* InScS2 (R-3m, no. 166): SCAN+rVV10 hole effective mass (harmonic mean over directions) 0.290 m₀
* tellurium(VI) fluoride (Im-3m, no. 229), at a pressure of 6 GPa: rev-vdW-DF2 (remark: doubtful) hole effective mass (harmonic mean over directions) 4.466 m₀
* C4H12I2CuN20 (P4nc, no. 104): DFT (LDA) (remark: doubtful: the gap is so narrow that the bands may be inverted) hole effective mass (harmonic mean over directions) 1.055 m₀
* Mn3WO6 (R-3): DFT-PBEsol (remark: not the ground state) hole effective mass (harmonic mean over directions) 1.960 m₀, largest local magnetic moment (spin contribution) 4.363 μB; vs lab value: Mn3WO6 (Ni3TeO6-type, R3): ordered moment = 4.4 μB (for Mn, 5 K, neutron powder diffraction)
* Cd4SnSe5 (I-4): DFT-PBEsol (remark: doubtful) hole effective mass (harmonic mean over directions) 4.708 m₀
* C4H8N10S8 (P-1, no. 2): rVV10 (remark: doubtful) hole effective mass (harmonic mean over directions) 2.406 m₀
* GaAlCuLiSe4 (Aem2, no. 39): PBEsol+D3(BJ) (remark: doubtful) hole effective mass (harmonic mean over directions) 0.607 m₀
* AgSr2LiP2 (Amm2, no. 38): WC hole effective mass (harmonic mean over directions) 0.197 m₀
* Ga2B3N5 (Cm, no. 8): DFT-r2SCAN (remark: doubtful) hole effective mass (harmonic mean over directions) 0.632 m₀
* PtS2Cl6 (P-1, no. 2), at a pressure of 1 GPa: r2SCAN+rVV10 (remark: doubtful) hole effective mass (harmonic mean over directions) 2.325 m₀
* ZnCdMgSe3 (P63mc, no. 186), at a pressure of 3 GPa: DFT-PBEsol hole effective mass (harmonic mean over directions) 0.334 m₀, median of the energy distribution of optical transitions 5.375 eV
* BiLi2TlCl6 (R-3, no. 148), at a pressure of 1 GPa: GLLB-SC hole effective mass (harmonic mean over directions) 0.823 m₀
* La3O4At (P4/mmm, no. 123): DFT-r2SCAN (remark: doubtful) hole effective mass (harmonic mean over directions) 2.170 m₀
* C4H8N2O2Se (P-1, no. 2): rVV10 (remark: doubtful) hole effective mass (harmonic mean over directions) 3.342 m₀
* silicon(IV) selenide (P-3m1, no. 164), +2.25% biaxial strain in (0001), no Poisson relaxation: DFT (LDA) hole effective mass (harmonic mean over directions) 0.819 m₀, ΔE vs. the undeformed cell 12.64 meV atom⁻¹, avg. in-plane stress (+ = tension) 4.198 GPa
* zirconium oxide (Pnma, no. 62), same cell size and shape as TiO2: DFT-PBEsol (remark: doubtful) hole effective mass (harmonic mean over directions) 2.158 m₀
* C2H8N6NiS2 (P21/c, no. 14), at a pressure of 4 GPa: optB88-vdW (remark: doubtful) hole effective mass (harmonic mean over directions) 4.089 m₀
* AuNa3S2 (R32, no. 155), same cell size and shape as Ag3AuS2: DFT-PBEsol hole effective mass (harmonic mean over directions) 1.252 m₀
* sodium metaantimonate (Cmcm, no. 63), +2% axial strain in the [010] direction: DFT-PBEsol (remark: doubtful) hole effective mass (harmonic mean over directions) 1.496 m₀
* K2Pt4SeS5 (Cm), on the lattice of Rb2Pt4SeS5: DFT-PBEsol (remark: doubtful: two programs disagree under PBEsol) hole effective mass (harmonic mean over directions) 1.254 m₀
* SnAl2ZnO6 (R3, no. 146): DFT (LDA) hole effective mass (harmonic mean over directions) 2.015 m₀
* MoW3S8 (Imm2, no. 44): r2SCAN+rVV10 hole effective mass (harmonic mean over directions) 0.694 m₀
* BaP2O4H4 (Ccce, no. 68), +1% axial strain in the [001] direction: MS-B86bl hole effective mass (harmonic mean over directions) 1.543 m₀
* α-cristobalite SiO2 (P41212): WC hole effective mass (harmonic mean over directions) 1.833 m₀
* Pd2LiCs3H4 (Amm2, no. 38): vdW-DF3-opt1 (remark: doubtful) hole effective mass (harmonic mean over directions) 1.020 m₀
* CH3N3O2Se (P-1, no. 2): HISS (remark: doubtful) hole effective mass (harmonic mean over directions) 3.489 m₀
* K2Sb2TeSe3 (P1, no. 1), same cell size and shape as Rb2Sb2TeSe3: DFT (LDA) (remark: doubtful) hole effective mass (harmonic mean over directions) 1.976 m₀
* Sr4SeTe3 (Cmmm, no. 65): PBEsol+D3 hole effective mass (harmonic mean over directions) 0.389 m₀
* Ga6TeSe2S3 (P3m1, no. 156): r2SCAN+D3(BJ) hole effective mass (harmonic mean over directions) 0.268 m₀
* ZnLiNaS2 (P3m1, no. 156), under biaxial strain of +1.5% in the (0001) plane: DFT-r2SCAN hole effective mass (harmonic mean over directions) 0.792 m₀, ΔE vs. the undeformed cell 2.906 meV atom⁻¹, avg. in-plane stress (+ = tension) 1.664 GPa
* Ga5P2As2Sb (C2, no. 5): TASK hole effective mass (harmonic mean over directions) 0.210 m₀
* C3H8ClNO4 (P21/c, no. 14), at a pressure of 2 GPa: r2SCAN+D3(BJ)-ATM (remark: doubtful) hole effective mass (harmonic mean over directions) 4.135 m₀